Calculated properties

Crystal  Symmetry  Case  Theory  Remark  Calculated band gap [eV]  experiment
Y3Pt2Ni  P21/m  (001) surface, 10.5 Å film  HSE06  -  0.00  -
BaLiCdGa2  C2  -  SOGGA11  -  0.00  -
Nb3Se12I  #128  -  r²SCAN  doubtful: the cell's symmetry or starting geometry may have kept it from a lower structure  0.36  band gap 0.2 eV (295 K, activated electrical transport)
(110) MoIr2Al surface  #123  film 6.0 angstroms in thickness  WC  -  0.00  -
(10-10) Y6GaSn2 surface  #189  film 21.3 angstroms in thickness  HSE06  -  0.00  -
(10-10) Ti6SnSb2 surface  #189  film 12.4 angstroms in thickness  LDA  -  0.00  -
TaPt5  -  thin film exposing the (110) face, film thickness ~14 Å, {311}-oriented with respect to the parent cubic axes  BEEF-vdW  -  0.00  -
KCuS  #62  -  HISS  -  3.48  -
ordered Ti2MnRh2AuAl1.5Ga0.5  #42  -  PBEsol  -  0.00  -
(11-20) Zr4GaSnC2 surface  #187  film 5.0 angstroms in thickness  r²SCAN  -  0.00  -
(11-20) Pd8AuSn6 surface  #148  film 7.8 angstroms in thickness  HSE12s  -  0.00  -
ordered Ti3Al0.5In0.5O  #38  -  PBEsol  -  0.00  -
Pd8AgTe2  C2/m  -  PBEsol  -  0.00  -
(100) Al6AsSb5 surface  #5  film 19.3 angstroms in thickness  PBEsol  -  0.57  -
(100) ZrCoSi surface  #62  film 12.8 angstroms in thickness  HSE06  -  0.00  -
(110) BeTlCl3 surface  #12  film 13.5 angstroms in thickness  HSEsol  -  5.39  -